Q: What does hybrid DFT (HSE06) give for Hf2N2S in P-3m1, No. 164?
A: The calculated band gap is 1.5 eV.

Q: What does hybrid DFT (HSE06) give for PdTeSe in P21/c (+0.8% uniaxial strain along [010])?
A: The calculated band gap is 0.0 eV.

Q: What does hybrid DFT (HSE06) give for GeSe in I4/m, No. 87?
A: The calculated band gap is 1.5 eV.
When GeSe (orthorhombic, Pnma) is measured, the band gap is 1.16 eV.

Q: What does N12-SX give for La6AlInC2 in Fm-3m, No. 225?
A: The calculated band gap is 0.0 eV.

Q: What does HSE06+D3 give for ZrSe2 in R-3m (-0.75% biaxial strain in the (0001) plane)?
A: The calculated band gap is 0.8 eV.
In the lab, unstrained ZrSe2 (P-3m1) shows a band gap of 1.2 eV.

Q: What does HSE06@PBE give for K2PtBr4 in P4/mmm, No. 123 (same cell size and shape as K2PtCl4)?
A: The calculated band gap is 2.5 eV.

Q: What does TASK give for chalcopyrite MgGeAs2?
A: The calculated band gap is 1.9 eV.

Q: What does vdW-DF3-opt1 give for chalcopyrite-type ZnSnSb2?
A: The calculated band gap is 0.0 eV.
Experimentally, it has a band gap of 0.4 eV.

Q: What does r²SCAN+D3(BJ)-ATM give for Ca3Ga2O6 in I4/mmm, No. 139 (at 3 GPa)?
A: The calculated band gap is 2.4 eV.

Q: What does DFT-PBEsol give for TaZr2C3 in P4/nmm?
A: The calculated band gap is 0.0 eV.

Q: What does TM give for MgHf3C in Pm-3m, No. 221?
A: The calculated band gap is 0.0 eV.

Task: estimate the DFT (r2SCAN) result for Ta10MoW in P-1.
Answer: calculated band gap 0.0 eV

Q: What does RS-DDH give for Mg2HgZnTe2Se2 in Pmm2, No. 25?
A: The calculated band gap is 1.9 eV.

Task: estimate the HSE12s+SOC result for Na2PtS2 in Immm, No. 71.
Answer: calculated band gap 2.0 eV

Q: What does DD-r²SCANH give for PbGe3Si2N8 in R-3m?
A: The calculated band gap is 2.2 eV.

Task: estimate the OFR2 result for TiNbCN in P21/m, No. 11.
Answer: calculated band gap 0.0 eV

Task: estimate the optB88-vdW result for InGaSeTe in P3m1, No. 156 (remark: doubtful: the gap is so narrow that the bands may be crossed or inverted).
Answer: calculated band gap 0.1 eV

Q: What does hybrid DFT (HSE06) give for AuCuF6 in R-3, No. 148 (+4.5% shear, axes [0001] and [11-20]) (remark: doubtful)?
A: The calculated band gap is 0.5 eV.

Task: estimate the hybrid DFT (HSE06) result for ZrIr2In in Pmmm, No. 47.
Answer: calculated band gap 0.0 eV

Task: estimate the WC result for Hf2PtPd in Amm2, No. 38.
Answer: calculated band gap 0.0 eV

Q: What does OFR2 give for IrAg2CuAl4 in P3m1, No. 156 (+0.8% uniaxial strain parallel to [11-20])?
A: The calculated band gap is 0.0 eV.

Q: What does hybrid DFT (HSE06) give for Ga2Al2AsN3 in P3m1?
A: The calculated band gap is 0.0 eV.

Task: estimate the hybrid DFT (HSE06) result for CuGaI4 in I-4 (at 1 GPa).
Answer: calculated band gap 2.9 eV

Task: estimate the HISS result for Sn4TiS4Se6 in P3m1.
Answer: calculated band gap 1.4 eV

Task: estimate the r²SCANh result for Ca6Si2O in Fm-3m.
Answer: calculated band gap 0.9 eV

Q: What does r²SCAN+D3(BJ) give for SrCaW2O8 in I-4, No. 82?
A: The calculated band gap is 4.8 eV.

Task: estimate the r²SCAN+D3(BJ)-ATM result for α-Ga2O3 in R-3c (-1.2% biaxial strain in the (10-10) plane).
Answer: calculated band gap 3.7 eV
Experimentally, unstrained Ga2O3 (α, corundum, R-3c) has a band gap of 5.1 eV.

Q: What does TASK give for tetragonal GeO2 (+2% uniaxial strain parallel to [001])?
A: The calculated band gap is 2.9 eV.
In experiments on unstrained GeO2 (rutile, P42/mnm), the band gap is 4.68 eV (10 K, optical absorption).

Q: What does HISS give for SrRu2SiP in I4mm?
A: The calculated band gap is 0.0 eV.

Q: What does DD-r²SCANH give for Tl3H2F in I4/mmm, No. 139?
A: The calculated band gap is 1.1 eV.

Task: estimate the LDA (VWN) result for WMo2Pt in Ama2, No. 40.
Answer: calculated band gap 0.0 eV

Task: estimate the HSE12s result for Ag in Fm-3m, No. 225.
Answer: calculated band gap 0.0 eV
Experimentally, it has a band gap of 0 eV (a metal, no gap).